DFT results

Within DFT-PBE, YScGaN3 (P3m1) (on the lattice of YScAlN3) is found to have a mean distance to the closest neighbouring atom of 2.235 Å and an average nearest-neighbor distance at the 6-coordinate Ga site of 2.195 Å. MgZnO2 (P3m1) (-0.8% [0001] uniaxial strain) was studied in HSE06@PBE, where its computed lowest direct bandgap equals 3.483 eV. Experimentally, MgZnO2 (alloy, P63mc) has a band gap of 4.5 eV (film).